Formula  Space group  Case  Functional  Remark  Result  expt.
TiHfMgO5  #36  -  hybrid DFT (HSE06)  -  calculated E_gap 4.93 eV  -
Sr2Sc2Ag2TeSe5  Cm  -  DFT (PBEsol)  -  electron effective mass 0.75 m₀  -
Ta4NbMo3  Pmmm  -  hybrid DFT (HSE06)  -  DOS within ~0.4 eV of E_F 0.805 states/eV per atom  -
Mo4TiHf3N4  #107  -  r2SCAN+D3(BJ)-ATM  -  DOS within ~0.4 eV of E_F 0.433 states/eV per atom; energy relative to the composition-weighted average of HfMoN and TiMoN in their P4/nmm forms 13.37 meV atom⁻¹  -
Cs3RbPb4Br12  Im-3m  -  DFT (r2SCAN)  -  ΔH_f -1.58 eV per atom  -
WBaO4  #15  point defect Co(W), 1 in 4  hybrid DFT (HSE06)  -  calculated largest energy gap near the Fermi level 2.206 eV; calculated ε(lowest unoccupied) − ε(highest occupied) 2.206 eV; total spin magnetic moment of the cell 3 μ_B; largest atomic spin magnetic moment 1.852 μ_B  -
Nb6O  #12  -  DFT (PBEsol)  -  DOS within ~0.4 eV of E_F 0.695 states/eV per atom  -
TiBa2Se4  #139  (100)-oriented surface, 12.3 Å film  r2SCAN+SOC  doubtful: the cell's symmetry or starting geometry may have kept it from a lower structure  ionization potential 4.40 eV  -
Pt2KRbO4  #38  (010)-oriented surface, 11.8 Å film  r2SCAN+rVV10  -  DOS within ~0.2 eV of E_F 0.526 states/eV per atom  -
Ni4Ti4Ge3Si  #6  point defect Zn(Ni) (site 1 of 4), 1 in 8  DFT (PBEsol)  -  DOS within ~0.4 eV of E_F 0.582 states/eV per atom  -
Zn6Se5Te  #157  point defect Te(Se) (q = 0) (site 2 of 2), 36-atom cell, from the pure elements  DFT (r2SCAN)  -  defect formation energy 0.77 eV  -
SnZnCa  #62  (001)-oriented surface, 11.9 Å film  AM05  doubtful: it includes the strain energy of another functional's geometry  specific surface energy 1.06 J/m²  -
TaSn2S3Se3  P3m1  -  rVV10  -  stiffness matrix element C33 39.53 GPa; stiffness matrix element C44 10.26 GPa; polycrystalline Poisson's ratio ν (Hill average) 0.265  -
rock-salt CaO  -  point defect Ge(O), 1 in 27  MACE-MPA-0 (machine-learned potential)  -  substitution energy E_sub 9.49 eV  -
Mo6Co  I4/mmm  -  DFT (r2SCAN)  -  atomic volume 15.1 Å3/atom  -
Bi2NiF8  -  2D sheet  DFT (r2SCAN)  -  ionization potential 7.78 eV  -
NbRhSe2Te2  #6  2D sheet, 1 layer  MVS  doubtful  electron affinity 5.33 eV  -
W2Ta6SeSTe14  #6  -  MS-PBEl  doubtful: the cells may differ in a second way, such as a distortion that only some of them made, so their differences needn't come from the stated change  DOS within ~0.4 eV of E_F 0.566 states/eV per atom  -
Hf5S8Se2  #12  -  r2SCAN+rVV10  -  ΔH_f -1.81 eV per atom  -
Y4SiPTe2  #10  -  r2SCAN-L  -  DOS within ~0.4 eV of E_F 0.291 states/eV per atom  -
Ga4Co2TaZr11  #38  -  DFT (r2SCAN)  -  DOS within ~0.4 eV of E_F 0.990 states/eV per atom  -
Au4Mg6Sr  #187  -  PBEsol+D3(BJ)  -  DOS within ~0.4 eV of E_F 0.438 states/eV per atom  -
CuCNS  #186  point defect I(S), 1 in 8  DFT (r2SCAN)  -  calculated largest energy gap near the Fermi level 1.654 eV; calculated ε(lowest unoccupied) − ε(highest occupied) 0.498 eV  undoped CuCNS (P63mc): band gap 3.6 eV
Hf2ZrS4Se2  C2  -  PET-MAD-S 1.6+D3(BJ) (machine-learned potential)  without LO-TO splitting  top zone-centre optical mode 310 1/cm  -
BaCN2  #167  point defect Al(C), 1 in 12  hybrid DFT (HSE06)  -  ⟨d_NN⟩ (dopant site, 2-fold coordination) 1.726 Å; relative change in volume per atom 1.138 %  -
Pt5Se6Te4  #2  point defect As(Se) (site 2 of 3), 1 in 12  rVV10  -  a 3.954 Å; cell length b 6.627 Å; lattice parameter c 14.56 Å; ⟨d_NN⟩ (dopant site, 3-fold coordination) 2.567 Å; relative change in volume per atom -0.328 %  -
Y6Mg2C  #12  -  DFT (PBEsol)  -  atomic volume 26.6 Å3/atom  -
Al2Cu8AgPt  #1  -  DFT (r2SCAN)  -  DOS within ~0.4 eV of E_F 0.267 states/eV per atom  -
ReTl2Cl6  #225  point defect Zn(Tl), 1 in 8  SCAN+rVV10  not the ground state  total spin magnetic moment of the cell 11 μ_B; largest atomic spin magnetic moment 2.358 μ_B  -
SrH12O6Cl2  #150  point defect Br(Cl), 1 in 4  PET-OMat-S (machine-learned potential)  -  substitution energy E_sub 0.52 eV  -
NbCs2Br2I4  #12  (001)-oriented surface, 13.1 Å film  TM  -  DOS within ~0.2 eV of E_F 1.216 states/eV per atom  -
Al2InP2Sb  #8  point defect Se(P) (next to 2 Al and 2 In), 12.5% Se  hybrid DFT (HSE06)  -  calculated largest energy gap near the Fermi level 1.394 eV; calculated ε(lowest unoccupied) − ε(highest occupied) 0.000 eV  -